First-principles data

- stibnite (Sb2S3): MS2 shear modulus (isotropic average) 16.1 GPa, orientation-averaged Young's modulus 39.6 GPa, Poisson coefficient ν in the isotropic approximation 0.227, elastic constant C11 23.9 GPa, elastic constant C12 13.2 GPa, elastic constant C13 11.3 GPa
- spinel Fe2CdO4 (Fd-3m, #227): DFT (PBEsol) volume 10.4 Å³ per atom
- MnPS3 (C2/m, #12): B3LYP (remark: it relaxed far from the starting structure) calculated direct gap E_g^dir 3.55 eV; vs experiment: optical gap 3.0 eV (monoclinic)
- W5B21 (P6_3/m, #176): DFT-LDA incompressibility 306 GPa
- beta-brass (ZnCu) (Pm-3m, #221): revTPSS shear modulus (isotropic average) 41.9 GPa, orientation-averaged Young's modulus 115 GPa, Poisson coefficient ν in the isotropic approximation 0.368, elastic constant C11 155 GPa, elastic constant C12 140 GPa, elastic constant C13 140 GPa; vs experiment: shear modulus 36.9 GPa (298 K, Hill average of single-crystal elastic constants, ultrasonic), Poisson's ratio 0.356 (298 K, adiabatic, Hill average of single-crystal elastic constants, ultrasonic), C11 129.1 GPa (single crystal), C12 109.7 GPa (experiment); ZnCu (bcc): Young's modulus 98.067 GPa (polycrystal)
- beta-Nb3Br8: DFT (PBE) (remark: the highest of several in any direction) zone-center LO phonon frequency 292 cm-1
- CuFeSe2 (P-42m): B3LYP spin moment per Fe atom 3.55 μB
- Rh2S3 (Pbcn): RPBE unit cell dimension a 8.602 Å, b 6.075 Å, unit-cell parameter c 6.226 Å; vs experiment: a = 8.462, b = 5.985, c = 6.138 Å (diffraction, on the paper's own axes)